Calculated properties

We ran optB88-vdW//rev-vdW-DF2 on Pt6Si5 (P2_1/m) and found that its ΔE_f is -0.60 eV per atom.
We ran r2SCAN+rVV10//rev-vdW-DF2 in VASP on B2 IrAl and found that its ΔE_f is -1.03 eV per atom. As measured, IrAl (Pm-3m) has a formation enthalpy of -185 kJ/mol (give or take 0.018, by direct synthesis calorimetry).
When σ-Ta2Al (P4_2/mnm) is calculated with r2SCAN+rVV10//rev-vdW-DF2, the ΔE_f is -0.30 eV per atom. In the lab, it shows a formation enthalpy of -34.2 kJ/mol (298 K, Knudsen effusion mass spectrometry).
When NiP (Pbca) is calculated with rev-vdW-DF2 (remark: not checked against measurements), the ΔE_f (from solid Ni and black phosphorus) is -0.46 eV per atom.
When IrO2 (P42/mnm) is calculated with PBEsol on rescaled r2SCAN geometries, the ΔE_f is -0.85 eV per atom. Measurements on it find a formation enthalpy of -240.16 kJ/mol (298 K).
We ran optB88-vdW//rev-vdW-DF2 on beta1-NiZn (remark: not checked against measurements) and found that its ΔE_f is -0.26 eV per atom.
We ran RPA@PBEsol//rev-vdW-DF2 on fluorite-type CoSi2 (Fm-3m) (remark: not checked against measurements; counts from a ferromagnet, for which the RPA is doubtful) and found that its ΔE_f is -0.34 eV per atom. Experiment gives CoSi2 (Fm-3m) a formation enthalpy of -23.6 kcal/mol (CaF2 type, 298 K).
We ran RPA@PBEsol//rev-vdW-DF2 on D022 tantalum trialuminide (remark: not checked against measurements) and found that its ΔE_f is -0.35 eV per atom. In experiments on it, the formation enthalpy is -26.1 kcal/mol, or -0.283 eV/atom (298 K).
We ran RPBE//rev-vdW-DF2 on VCl5 (P-1) (remark: not checked against measurements; has imaginary modes) and found that its ΔE_f is -0.90 eV per atom.
When Ti7P4 (C2/m) is calculated with r2SCAN+rVV10//rev-vdW-DF2 (remark: not checked against measurements), the ΔE_f (from solid Ti and black phosphorus) is -1.26 eV per atom.
When NbI4 (Cmc21) is calculated with RPBE//rev-vdW-DF2 (remark: not checked against measurements), the ΔE_f (from solid Nb and I₂ gas) is -0.45 eV per atom.
We ran rev-vdW-DF2 on Rh3Si4 (Pnma) and found that its ΔE_f is -0.67 eV per atom.